According to DFT (LDA), ZrSi (Cmmm) (started as Cmmm) has a theoretical energy gap of 0.00 eV. Experimentally, ZrSi (phase not stated) has a band gap of 0 eV (metallic, no gap).
According to PET-OMAD-S (machine-learned potential), tetragonal TlSe (I4/mcm) has a V/N of 27.5 Å³ per atom. Experiment gives it a volume of 28.02 Å³/atom (diffraction).
According to DFT-PBEsol, SrAg4AsSb (R3m) (-0.8% uniaxial strain along [0001]) has a cell length a of 4.605 Å, a unit cell dimension c of 24.28 Å, a density ρ of 7.998 g/cm³, a mean NN distance of 2.782 Å, a minimum first-shell distance around As of 2.655 Å and a longest As bond length in the first coordination shell of 2.710 Å.
According to DFT-PBEsol, PbCdSTe (#25) (remark: doubtful) has an electronic density of states near the Fermi level (within about 0.2 eV) of 0.212 states/eV per atom.
At the DFT-PBEsol level, alpha-BiF3 (relaxed from P-43m) shows a formation enthalpy of -2.20 eV atom⁻¹. When it is measured, the formation enthalpy is -910.4 kJ/mol, or -2.359 eV/atom (cubic, 298 K).
According to PBE0, ZnSnAs2 (#115) has a theoretical E_g (direct) of 1.042 eV. As measured, ZnSnAs2 (chalcopyrite, I-42d) has a band gap of 0.73 eV (at Γ).
According to PET-OMAD-S (machine-learned potential), In3AlSb2As2 (#5) has a polycrystalline shear modulus in the Voigt-Reuss-Hill approximation of 23.51 GPa, an aggregate Young's modulus Y (VRH) of 60.92 GPa, a ν (Hill average) of 0.296, a calculated Vickers hardness (empirical relation) of 3.549 GPa, a v_L (polycrystal) of 3.897 km s⁻¹ and a transverse sound velocity v_t of the polycrystalline aggregate of 2.099 km s⁻¹.
According to DFT-PBEsol, CuAu-ordered GaAlN2 has a V/N of 10.9 Å³ per atom.
According to MACE-MPA-0 (machine-learned potential), CoPd2NiGe4 (#6) ((001) plane strained biaxially by +2%, remaining dimensions unchanged) has an E_strain of 10.04 meV atom⁻¹ and an average in-plane stress (tensile positive) of 5.109 GPa.
At the DFT-PBEsol level, a sheet of SiP (-1% biaxial strain in its plane) (remark: doubtful: the result may have an error that comes from the set-up or the analysis) shows an electron effective mass m* of 0.35 m0.
At the RPBE level, BiNiO3 (R3c) (spins ferromagnetic) (remark: doubtful) shows a V/N of 12.2 Å³ per atom.
At the GFN1-xTB (tight binding) level, Sn2Si3CGe4 (#160) ((0001) biaxial strain, ε = +3%) shows an E_strain of 17.04 meV atom⁻¹ and an average in-plane stress (tensile positive) of 3.978 GPa.
According to DFT-PBEsol, Al2SbBi (#160) has a V/N of 30.5 Å³ per atom.
According to HSE06@PBE, Hg4GeS6 (Cc) (+0.75% biaxial strain in the (001) plane) has a theoretical energy gap of 1.10 eV.
According to BLYP, CaBi2Pb (P4/mmm) (remark: without LO-TO splitting) has a highest Γ-point phonon frequency of 109 cm-1.
At the PBE0@PBE level, In8P7As (#146) (under uniaxial strain of -3.6% in the [0001] direction, other dimensions fixed) (remark: doubtful: the step to a band edge, which was taken from another method's bands, may not hold here) shows a theoretical E_g (direct) of 0.452 eV.
At the DFT-PBE level, GeSnO4 (#65) shows a V/N of 11.1 Å³ per atom.
At the PET-OMat-S (machine-learned potential) level, RhNi5Cu2Al8 (Cmmm) shows a compression modulus of 151 GPa.
At the DFT-PBEsol level, Au5Zn (#155) shows a formation enthalpy of -0.08 eV atom⁻¹.
According to DFT-r2SCAN, melilite-type Ba2FeSi2O7 has a maximum site-projected spin moment of 3.610 μB. In the lab, Ba2FeSi2O7 (P-421m) shows an ordered moment of 2.95 μB (tetragonal, for Fe, neutron powder diffraction).
At the MACE-MPA-0 (machine-learned potential) level, LaYAlScO6 (R3) shows an elastic modulus C44 of 46.10 GPa, a ν (Hill average) of 0.286, a v_L (polycrystal) of 6.628 km s⁻¹, a transverse sound velocity v_t of the polycrystalline aggregate of 3.630 km s⁻¹ and a Debye temperature from elastic wave velocities of 497.1 K.
At the DFT-PBE level, MoPAs (#8) (+1.6% uniaxial strain parallel to [100]) shows a theoretical energy gap of 0.00 eV.
According to DFT-HSE06, VNbO4 (#51) (spin-unpolarized) has a theoretical energy gap of 0.00 eV.
At the DFT-PBE level, Ti5CN4 (#166) shows a formation enthalpy of -1.58 eV atom⁻¹.